Compound; Symmetry; Case; Method; Theoretical direct gap Eg,dir [eV]; experiment
CaAl2Si2-type BaMg2As2; P-3m1; -; DFT-PBE; 1.404; -
LiF; Fm3̄m; under uniaxial strain of +3% in the [001] direction, other dimensions fixed; GW (G0W0@PBEsol); 13.20; unstrained LiF (Fm-3m): band gap = 13.7 eV (single crystal, direct)
wurtzite SiGe; P63mc; -; GW (G0W0@PBE); 1.087; -
rock-salt SrSe; -; -; LDA+SOC; 2.344; smallest direct gap = 4.47 eV (NaCl type, single crystal, 2 K, direct gap at X point)
3C-SiC; F-43m; -; PBE0; 6.492; smallest direct gap = 6.0 eV (cubic, 300 K)
AlH₃; R3̄c; P = 10 GPa; GW (G0W0@PBE); 5.317; AlH3 (R-3c) at ambient pressure: optical gap = 3.72 eV (powder, UV-vis diffuse reflectance absorption edge)
rock-salt SrTe; Fm3̄m; P = 0.5 GPa; GW (G0W0@PBE); 3.536; SrTe (Fm-3m) at ambient pressure: smallest direct gap = 3.6 eV (optical spectroscopy)
zinc-blende ZnS; -; -; PBEsol+D3(BJ); 1.990; band gap = 3.68 eV (zinc blende, direct, bulk)
NaNCO; R3m; P = 4 GPa; GLLB-SC; 8.292; -
wurtzite MgO; P63mc; on the lattice of ZnO; GW (G0W0@PBEsol); 5.964; unstrained MgO (Fm-3m): band gap = 7.8 eV (direct)
beta-KBiS₂; -; -; HSE06@PBE; 2.459; KBiS2 (alloy, Fm-3m): band gap = 1.23 eV (diffuse reflectance)
YScAlN₃; P3m1; -1% (0001) biaxial strain; DFT (LDA); 1.339; -